{"formula": "CaLi4N2", "sg": "#141", "case": "(001) biaxial strain, ε = +1.2%", "xc": "SevenNet-l3i5 (machine-learned potential)", "volume [Å³/atom]": 13.2}
{"formula": "CrFeB4", "sg": "P-6m2", "case": "-2% uniaxial strain along [1-100]", "xc": "PBEsol", "volume [Å³/atom]": 7.6}
{"formula": "Ni3PtGeSi3", "sg": "#6", "case": "(010) biaxial strain, ε = +4.5%", "xc": "PET-MAD-S 1.6 (machine-learned potential)", "volume [Å³/atom]": 13.4}
{"formula": "Rh5B4", "sg": "P63/mmc", "xc": "PBEsol", "volume [Å³/atom]": 10.7, "experiment": "volume = 10.72 Å³/atom (diffraction)"}
{"formula": "orthorhombic ZnSiN2", "case": "P = 10 GPa", "xc": "r2SCAN", "volume [Å³/atom]": 9.9}
{"formula": "alpha-AlLiO2", "sg": "#166", "xc": "WC", "volume [Å³/atom]": 8.2, "experiment": "AlLiO2 (P41212): volume = 10.52 Å³/atom (diffraction)"}
{"formula": "SnZnSe2", "sg": "#74", "xc": "optB88-vdW", "volume [Å³/atom]": 27.8}
{"formula": "ScGaN2", "sg": "R-3m", "xc": "PBEsol", "volume [Å³/atom]": 10.3}
{"formula": "AlLuLa2O6", "sg": "#146", "xc": "r2SCAN", "volume [Å³/atom]": 13.9}
{"formula": "Al2GaInN4", "sg": "#82", "case": "under uniaxial strain of -1.2% in the [100] direction", "xc": "PET-MAD-S 1.6 (machine-learned potential)", "volume [Å³/atom]": 11.8}
{"formula": "Al2GaSb3", "sg": "#156", "xc": "PBEsol", "volume [Å³/atom]": 29.1}
{"formula": "WZrS4", "sg": "P2221", "xc": "PBE", "volume [Å³/atom]": 27.5}
{"formula": "rutile GeO2", "sg": "#136", "case": "(001) biaxial strain, ε = -0.5%", "xc": "PBE+D3(BJ)-ATM", "volume [Å³/atom]": 9.5, "experiment": "unstrained GeO2 (P42/mnm): volume = 9.23 Å³/atom (diffraction)"}
{"formula": "VCrCN", "sg": "#160", "xc": "PBE", "volume [Å³/atom]": 8.9}
{"formula": "K2FeF5", "sg": "C2/m", "xc": "PBE+U", "volume [Å³/atom]": 15.9, "experiment": "volume = 15.10 Å³/atom (296 K, diffraction)"}
{"formula": "IrNi2Au", "sg": "Pmmm", "xc": "PBE", "volume [Å³/atom]": 13.6}
{"formula": "AlAuRu3B7", "sg": "#6", "case": "(001) biaxial strain, ε = -1%", "xc": "PBEsol", "volume [Å³/atom]": 10.1}
{"formula": "TiVGe4", "sg": "F222", "xc": "PET-OMat-S (machine-learned potential)", "volume [Å³/atom]": 15.5}
{"formula": "CdSr3F8", "sg": "#221", "xc": "PBE", "volume [Å³/atom]": 16.0}
{"formula": "HfVO4", "sg": "Cmmm", "case": "at 2 GPa", "xc": "PBEsol", "volume [Å³/atom]": 10.9}
{"formula": "HgCaOS", "sg": "#186", "case": "(0001) biaxial strain, ε = +1.6%", "xc": "LDA", "volume [Å³/atom]": 19.3}
{"formula": "Y2Ba3O5F2", "sg": "#139", "xc": "PBEsol", "volume [Å³/atom]": 17.8}
{"formula": "Zn3MgTe4", "sg": "#38", "case": "(001) biaxial strain, ε = +1.5%", "xc": "PBE+D3(BJ)", "volume [Å³/atom]": 29.9}
{"formula": "NiPtFeMn", "sg": "#47", "case": "(010) biaxial strain, ε = -1.5%", "xc": "PBEsol", "remark": "not the ground state", "volume [Å³/atom]": 11.9}